Sc2ClF5 (Pm) was studied in r2SCAN+rVV10, where its calculated energy gap equals 4.9 eV.

Within DD-r2SCANH, K2Ti2O5 (potassium titanium oxide) (C2/m) is found to have a calculated energy gap of 6.6 eV.

Within HSE, NaLi2N (P63/mmc) is found to have a calculated energy gap of 1.5 eV.

Cs2NbVBr6 (cesium niobium vanadium bromide) (P-3m1) was studied in HSE, where its calculated energy gap equals 2.8 eV.

Within r2SCAN+rVV10, CsAg2F5 (cesium silver fluoride) (I4_1md) is found to have a calculated energy gap of 0.6 eV.

Within DD-r2SCANH with spin-orbit coupling, RbZnP3O9 (R3) is found to have a calculated energy gap of 9.6 eV.

Within HSE, BeB2 (beryllium boride) (F-43m) is found to have a calculated energy gap of 1.5 eV.

Ba3Cd2O3S2 (R3m) was studied in HSE, where its calculated energy gap equals 3.2 eV.

Within HSE, Cs2AgI (cesium silver iodide) (R-3m) is found to have a calculated energy gap of 2.1 eV.

Zr2IBr3 (Pm) was studied in HSE, where its calculated energy gap equals 0.6 eV.

Within HSE, Na2PbI4 (C2/m) is found to have a calculated energy gap of 3.4 eV.

Ba3Lu2O5Cl2 (I4/mmm) was studied in HSE06+D3, where its calculated energy gap equals 5.1 eV.

LiCaP (lithium calcium phosphide) (P4/nmm) was studied in an optimally tuned hybrid, where its calculated energy gap equals 2.1 eV.

Within GGA-PBE, Y3Co4 (Cmcm) is found to have a calculated energy gap of 0.0 eV.

Na2SO4 (I-4) was studied in GGA-PBE, where its calculated energy gap equals 4.4 eV.

Within r²SCAN, ScPd4AuGe (scandium palladium gold germanide) (P4/mmm) is found to have a calculated energy gap of 0.0 eV.

Within r²SCAN, MnTcSb2O6 (R3) is found to have a calculated energy gap of 0.9 eV.

Within HSEsol, γ-CuBr is found to have a calculated energy gap of 2.1 eV. When CuBr (F-43m) is measured, the optical gap is 2.97 eV (the lowest exciton, extrapolated to 0 K).

CaTi2O5 (calcium titanium oxide) (P-1) was studied in HSE, where its calculated energy gap equals 4.8 eV.

Within r²SCAN, Ba2Bi3F13 (barium bismuth fluoride) (I4mm) is found to have a calculated energy gap of 5.1 eV.

MgS (P63/mmc) was studied in HSE, where its calculated energy gap equals 4.0 eV.

Within r²SCAN, AuGa intermetallic (P6_3/mmc) is found to have a calculated energy gap of 0.0 eV. Measurements on AuGa (B31) find a band gap of 0 eV (a metal, no gap).

SiH3 (P21/c) was studied in r2SCAN+D3, where its calculated energy gap equals 5.0 eV.

Within HSE, LiMg2AlTe4 (Pc) is found to have a calculated energy gap of 3.1 eV.

Within r²SCAN, LiLa2FeO6 (lithium lanthanum iron oxide) (C2/m) is found to have a calculated energy gap of 1.5 eV.

Ba2LaBiO6 (C2/m) was studied in r2SCANh, where its calculated energy gap equals 3.5 eV. As measured, it has a band gap of 1.6 eV (optical absorption).

Within DD-r2SCANH with spin-orbit coupling, RbCaAlF6 (rubidium calcium aluminum fluoride) (F-43m) is found to have a calculated energy gap of 13.6 eV.

Hf2NiCu intermetallic (Amm2) was studied in GGA-PBE, where its calculated energy gap equals 0.0 eV.

Within r2SCAN+rVV10, Tl2BiInO4 (thallium bismuth indium oxide) (C2/c) is found to have a calculated energy gap of 1.6 eV.

Within HSE, La2MgTiO6 (lanthanum magnesium titanium oxide) (R-3) is found to have a calculated energy gap of 5.0 eV.

Within HSE, Rb2TlInSe4 (rubidium thallium indium selenide) (I-42m) is found to have a calculated energy gap of 2.2 eV.

YZr5Pb2Se (yttrium zirconium lead selenide) (Amm2) was studied in r²SCAN, where its calculated energy gap equals 0.0 eV.